Simulation summary

| Compound | Symmetry | Case | experimental value | Method | Remark | Result |
|---|---|---|---|---|---|---|
| ScSb3STe5 | - | nanosheet | - | hybrid DFT (HSE06) | doubtful: the step to a band edge, which was taken from another method's bands, may not hold here | calculated band gap E_g 1.08 eV |
| TiCl3 | - | nanosheet | - | AM05 | - | largest local magnetic moment (spin contribution) 0.895 μ_B |
| rock-salt InSe | Fm-3m | (110) surface, 10.5 Å film | - | DFT-PBE | - | N(E) within ~0.2 eV of E_F 0.400 states/eV per atom |
| SnPbGe2Se4 | Pm | - | - | DFT (LDA) | - | bulk modulus B_0 40 GPa |
| Cd4ZnS3Se2 | Imm2, #44 | (100) surface plane, 4.1 Å slab | - | DFT-PBEsol | - | surface formation energy 0.32 J/m^2 |
| Ti2HfMoC4 | P2/m, #10 | - | - | DFT-PBE | - | lattice constant a 5.396 Å; b-axis lattice constant 3.121 Å; c lattice constant 5.414 Å |
| Co | Im-3m, #229 | - | Co (Fm-3m): volume 11.17 Å³/atom (diffraction) | DFT-PBEsol | - | V/N 10.5 Å³ per atom |
| InAlGa4N6 | Cm, #8 | - | - | DFT-PBEsol | - | theoretical density 5.894 g/cc; average distance from each atom to its closest neighbor 1.942 Å; lattice constant a 16.84 Å; b-axis lattice constant 3.221 Å; c lattice constant 5.242 Å; lattice angle β of the conventional cell 90.08 ° |
| galena (PbS) | - | - | formation enthalpy -100.4 kJ/mol (298 K) | DFT (r2SCAN) | doubtful: it includes the strain energy of another functional's geometry | heat of formation -0.70 eV atom⁻¹ |
| TiGeSi | Fdd2, #43 | (100) surface plane, 4.9 Å slab | - | DFT (r2SCAN) | - | calculated band gap E_g 0.00 eV |
| Sc2InGaO6 | Cm, #8 | Ga_Sc[0] defect (site 2 of 2), cell size N_atoms = 30 | - | DFT (r2SCAN) | - | mean radial displacement of the defect's first coordination shell (positive outward) -0.035 Å; greatest distance moved by any host atom 0.325 Å |
| CuPt-ordered InAs0.5Sb0.5 | - | - | - | DFT-PBEsol | - | V/N 31.4 Å³ per atom |